DFT results

cubic Cs<sub>2</sub>VF<sub>6</sub> (Fm-3m), Sb on the vanadium site, 1-in-4 replacement by DFT-r2SCAN (remark: doubtful: the run may have ended in a false, metastable or unconverged electronic or spin state) → calculated widest gap near the Fermi level 3.772 eV, calculated gap between filled and empty levels 0.000 eV
monoclinic SrCaCo<sub>4</sub>Ga<sub>3</sub>B (C2) by DFT-PBEsol → volume 16.1 Å³ per atom
monoclinic Bi<sub>2</sub>InO<sub>4</sub>F (C2/m), neutral O vacancy (4-fold site), relative to the pure elements, supercell of 24 atoms by DFT-HSE06 → formation energy 3.71 eV
TaMoSi (Pnma), (100) surface, 13.6 Å film by DFT-r2SCAN → surface energy 3.15 J/m²
tetragonal MgY<sub>2</sub>Pd<sub>3</sub>Al<sub>4</sub> (P-4m2), neutral Al vacancy (site 3 of 3), calculated in a cell of 30 atoms by DFT-r2SCAN → density of states within about 0.4 eV of the Fermi level 0.554 states/eV per atom
tetra-auricupride (AuCu) by EAM (force field) → bulk modulus 123 GPa [experiment: AuCu (alloy, Fm-3m): bulk modulus 163 GPa ((C11+2C12)/3 from measured elastic constants)]
orthorhombic ordered Ta<sub>0.25</sub>Nb<sub>0.75</sub>S<sub>2</sub> (Immm) by PET-OMAD-S (machine-learned potential) → volume 19.6 Å³ per atom
tetragonal Ti<sub>4</sub>FeRh(101) (P4/mmm), 11.4 Å thin film by BEEF-vdW → density of states within about 0.2 eV of the Fermi level 0.939 states/eV per atom
tetragonal Sc<sub>2</sub>HfGa(110) (P4/mmm), 4.5 Å thin film by WC → work function 3.61 eV
orthorhombic HfPdAu<sub>2</sub> (Pmmn) by DFT-PBEsol → volume 16.8 Å³ per atom
Li2NiCu9 (P-3m1) by DFT-PBEsol → bulk modulus 133 GPa
strontium lead aluminum oxide SrPbAl2O6 (#225) by DFT-HSE06 → volume 10.6 Å³ per atom
Ru2B3 (P63/mmc), Cl substituting for B (6-fold site), 1 in 24 by DFT-r2SCAN → substitution energy 5.72 eV
IrSbP (P21/c), (010) surface, 6.2 Å film by sX-LDA → electron affinity 4.68 eV
MgTiGa2 (P4/mmm), Cd substituting for Mg, 1 in 8 by MS-B86bl → density of states within about 0.4 eV of the Fermi level 0.404 states/eV per atom
monoclinic Cd<sub>2</sub>Sn<sub>2</sub>As<sub>3</sub>Sb (C2), Se on the As site (site 1 of 2), 1-in-12 replacement by DFT-PBEsol (remark: doubtful) → substitution energy -0.27 eV
monoclinic InGa<sub>2</sub>P<sub>3</sub> (P2), neutral Ga vacancy (site 2 of 3), relative to the pure elements, supercell of 24 atoms by DFT-HSE06 (remark: doubtful: it includes the strain energy of another functional's geometry) → formation energy 5.13 eV
L12 NbRu3 (Pm-3m), Ag substituting for Nb, 1 in 8 by HISS → density of states within about 0.4 eV of the Fermi level 0.747 states/eV per atom
monoclinic ordered MoS<sub>1.5</sub>Te<sub>0.5</sub> (C2/m) by r2SCAN+D3(BJ)-ATM → formation energy -0.85 eV per atom
rock-salt lead selenide, Hf on the Pb site, 1-in-16 replacement by SOGGA (remark: doubtful: it includes the strain energy of another functional's geometry) → substitution energy -0.60 eV
monoclinic CdHg<sub>2</sub>S<sub>2</sub>Se (C2), neutral S vacancy, relative to the pure elements, supercell of 24 atoms by mBEEF (remark: doubtful: it includes the strain energy of another functional's geometry) → formation energy 1.01 eV
tetragonal Pt<sub>8</sub>Ge (I4/mmm) by DFT-r2SCAN → volume 15.2 Å³ per atom
tetragonal Cs<sub>4</sub>CrTe<sub>4</sub>(110) (I-42m), 10.6 Å thin film by DFT-r2SCAN → largest spin moment on one atom 2.778 μB
Fe3Al (Fm-3m), Be substituting for Fe (next to 4 Al and 4 Fe), 1 in 24 by SevenNet-0 (machine-learned potential) → substitution energy 0.34 eV
Rb2CdZn2S4 (C2/m), (010) surface, 3.9 Å film by DFT (LDA) → electron affinity 1.90 eV
tetragonal SrLa<sub>4</sub>Se<sub>5</sub>(100) (I4/mmm), 8.5 Å thin film by DFT-HSE06 → work function 2.26 eV
hexagonal SrTa<sub>4</sub>O<sub>11</sub> (P6<sub>3</sub>22), Sc on the Ta site (site 1 of 2), 1-in-8 replacement by DFT-PBEsol → substitution energy 4.18 eV
tetragonal AuAg<sub>2</sub>Sn (P4/mmm), Cd on the Sn site, 1-in-8 replacement by DFT-r2SCAN → substitution energy -0.45 eV
orthorhombic Mg<sub>2</sub>LaPt(010) (Cmcm), 15.5 Å thin film by rev-vdW-DF2 → density of states within about 0.2 eV of the Fermi level 0.604 states/eV per atom
rock-salt hafnium nitride (Fm-3m), Mn on the Hf site, 12.5% Mn-doped by DFT-r2SCAN (remark: doubtful: the run may have ended in a false, metastable or unconverged electronic or spin state) → density of states within about 0.4 eV of the Fermi level 0.406 states/eV per atom, spin polarisation near the Fermi level 19.69 %, net spin moment of the cell 0.878 μB, largest spin moment on one atom 1.215 μB
Sn2Ge2SeTe3 (Pm) by r2SCAN+rVV10 → hole mass (harmonic mean over directions) 0.357 m_e
orthorhombic V<sub>3</sub>MoRu<sub>12</sub> (Imm2) by PET-OMAD-S (machine-learned potential) → bulk modulus 283 GPa